Calculated properties

| formula | space group | case | functional | calculated energy gap [eV] | experimental value |
|---|---|---|---|---|---|
| Zn2Cd3Se3STe | Cm, No. 8 | -1% uniaxial strain along [010] | GLLB-SC | 0.96 | - |
| Al3InP4 | I-42m, No. 121 | - | WC | 1.56 | - |
| AuCs5O2Te | P4/mmm, No. 123 | - | GW (G₀W₀@HSE06) | 2.32 | - |
| Pt2AsP3 | P21, No. 4 | - | HSE06 | 1.40 | - |
| ZrHf2S2Te4 | C2/m, No. 12 | - | LDA | 0.00 | - |
| zirconium dialuminide (ZrAl2) | P6/mmm, No. 191 | -4.5% uniaxial strain along [1-100] | WC | 0.00 | unstrained ZrAl2 (P63/mmc): band gap = 0 eV (a metal, no gap) |
| Rh4YLa3 | Cm, No. 8 | - | HSE12+SOC | 0.00 | - |
| Y2C3N6 | C2/m, No. 12 | - | rVV10 | 2.25 | - |
| LaMoN3 | Pmc21 | -1.6% uniaxial strain along [010] | HSE06 | 1.38 | - |
| Cd2Zn2Se3Te | R3m | - | mTASK | 1.89 | - |
| Ga4InAs2P3 | R3m, No. 160 | - | TASK | 1.77 | - |
| YKSe2 | R-3m, No. 166 | - | HSE06 | 2.82 | - |
| Al3Ga2N5 | Imm2, No. 44 | at 10 GPa | M06-SX | 4.80 | Al0.6Ga0.4N (alloy, wurtzite, P63mc): band gap = 4.72 eV (film, 295 K, optical transmission) |
| α-silver gallium oxide | - | +6.75% shear strain between [1-100] and [11-20] | HSE06 | 1.96 | unstrained AgGaO2 (R-3m): optical gap = 2.4 eV (powder, optical onset) |
| Sn3Cd5Se8 | R-3m, No. 166 | +3% biaxial strain in the (0001) plane, other dimensions held | optPBE-vdW | 0.00 | - |
| CuAu2FrSe2 | C2/m, No. 12 | -2% uniaxial strain along [010] | DSH | 3.03 | - |